First-principles data

| crystal | space group | system | experimental value | theory | remark | result |
|---|---|---|---|---|---|---|
| monoclinic CdZn5S6 | Cm | neutral zinc vacancy (VZn) (site 4 of 5), 24-site supercell | - | HSE | - | calculated widest gap near the Fermi level 2.385 eV; calculated gap between filled and empty levels 0.000 eV; net spin moment of the cell 1.999 μB; largest spin moment on one atom 0.339 μB |
| monoclinic sodium hexafluoroferrate(III) | - | neutral hydrogen in an interstitial position (H_i), 40-site supercell | - | HSE | - | calculated widest gap near the Fermi level 2.058 eV; calculated gap between filled and empty levels 0.632 eV; net spin moment of the cell 19 μB; largest spin moment on one atom 4.266 μB |
| orthorhombic ScCuSnS3 | Cmc21 | chlorine atom occupying a sulfur lattice site (ClS) (next to 1 Cu, 2 Sc and 1 Sn), Cl doping level: 5.56% | - | HSE | - | calculated widest gap near the Fermi level 1.782 eV; calculated gap between filled and empty levels 0.000 eV |
| orthorhombic ordered Ga0.375Al0.625As | Pmm2 | mercury atom occupying a gallium lattice site (HgGa) (site 1 of 2), on 1 of 6 sublattice sites | - | HSE | - | calculated widest gap near the Fermi level 1.504 eV; calculated gap between filled and empty levels 0.000 eV |
| triclinic TlMo2O2Cl7 | P-1 | - | - | HSE | doubtful | calculated widest gap near the Fermi level 2.470 eV |
| tetragonal scheelite BVO | - | yttrium atom occupying a vanadium lattice site (Y_V), Y doping level: 12.5% | - | GGA-PBEsol | doubtful | calculated widest gap near the Fermi level 1.312 eV |
| monoclinic ordered GeS0.25Se0.75 | P21 | gallium atom occupying a germanium lattice site (GaGe) (site 4 of 4), on 1 of 16 sublattice sites | GeS0.25Se0.75 (alloy, Pnma): band gap = 1.27 eV (nanostructure, diffuse reflectance) | HSE | doubtful: the k-mesh, or the interpolation on it, may be too coarse | calculated widest gap near the Fermi level 0.935 eV |
| rhombohedral Cs5CuSb2 | R-3m | neutral antimony vacancy (VSb), 32-site supercell | - | r²SCAN | - | calculated widest gap near the Fermi level 0.474 eV; calculated gap between filled and empty levels 0.122 eV |
| trigonal Cs2LiIrBr6 | P-3m1 | chlorine atom occupying a bromine lattice site (ClBr), on 1 of 18 sublattice sites | - | r²SCAN | - | calculated widest gap near the Fermi level 2.043 eV; calculated gap between filled and empty levels 2.043 eV |
| Pb4SnS2Se3 | R3m | Bi substituting for Se (site 3 of 3), 1 in 12 | - | HSE | - | calculated widest gap near the Fermi level 0.322 eV; calculated gap between filled and empty levels 0.000 eV |
| triclinic thallium antimony sulfide | - | tellurium atom occupying a sulfur lattice site (TeS) (site 4 of 4), on 1 of 16 sublattice sites | undoped TlSbS2 (P-1): band gap = 1.42 eV (thermal gap, conductivity vs temperature) | BLYP | - | calculated widest gap near the Fermi level 0.939 eV; calculated gap between filled and empty levels 0.939 eV |
| RbNaMg2P2 | P4mm | Sr substituting for Rb, 1 in 8 | - | HSE | doubtful: the k-mesh, or the interpolation on it, may be too coarse | calculated widest gap near the Fermi level 1.648 eV; net spin moment of the cell 1 μB; largest spin moment on one atom 0.017 μB |